First-principles data

We ran PBE on B2 CoFe [Pm-3m] (remark: doubtful: the average over energy may be far from the value at the Fermi level itself, and can even change the other way) and found that its density of states within about 0.4 eV of the Fermi energy is 0.666 states/eV per atom and its spin polarisation near the Fermi level is -53.88 %.
We ran PBE on NiRu2Al3 [P-3m1] and found that its formation enthalpy is -0.71 eV atom⁻¹.
When the Ta$_{W}$ defect (next to 6 S) in tungsten sulfoselenide [P3m1] (1 in 12) is calculated with LDA (remark: doubtful: it includes the strain energy of another functional's geometry), the substitution energy is -0.93 eV.
We ran r²SCAN+D3(BJ) on PtTe [R$\bar{3}$m] and found that its cell volume per atom is 22.8 Å³ per atom. When it is measured, the volume is 22.65 Å³/atom (diffraction).
When the V$_{Si}^{0}$ defect in Zr$_3$Si$_3$N$_8$ [R3] (28-atom cell) is calculated with r²SCAN, the calculated width of the largest electronic gap close to E$_F$ is 1.203 eV and the calculated gap between the highest occupied and lowest unoccupied levels is 0.716 eV.
When Ga$_2$AsCl [Pmn2$_1$] is calculated with MACE-MPA-0 (machine-learned potential) (remark: doubtful: it relaxed to a cell whose proportions differ from the given one's by over 8%), the cell volume per atom is 29.0 Å³ per atom.
When the In$_{Au}^{0}$ defect in RbAu$_4$In$_2$ [I4/mcm] (28-atom cell) is calculated with r²SCAN+D4, the density of states within about 0.4 eV of the Fermi energy is 0.343 states/eV per atom.
When the Al$_{Ge}$ defect (site 2 of 2) in ScGe$_2$SbTe$_5$ [P3m1] (1 in 8) is calculated with rVV10, the substitution energy is 0.02 eV.
When a (1 1 0) slab of CaLaCd$_2$ [Fm$\bar{3}$m] (8.1 Å film) is calculated with PBEsol, the mean NN distance is 3.238 Å, the separation of the film's two opposite outermost atomic planes is 5.561 Å and the shortest nearest-neighbor distance is 3.184 Å.
When the As$_{S}$ defect (next to 3 Cr) in WCrS$_2$Se$_2$ [P3m1] (under -2% of biaxial strain in the (0001) plane, 1 in 8) is calculated with PBE (remark: doubtful), the total magnetic moment per cell is 0.111 μ_B and the largest on-site spin moment is 0.095 μ_B.
When ordered Hf$_{0.5}$Ti$_{0.5}$WO$_4$ [Pmmm] is calculated with MS2, the density of states within about 0.4 eV of the Fermi energy is 0.602 states/eV per atom.
We ran r²SCAN on a (11$\bar{2}$0) slab of NbSiC$_2$ [R3m] (8.0 Å film) and found that its mean NN distance is 1.902 Å, its separation of the film's two opposite outermost atomic planes is 6.505 Å and its shortest nearest-neighbor distance is 1.804 Å.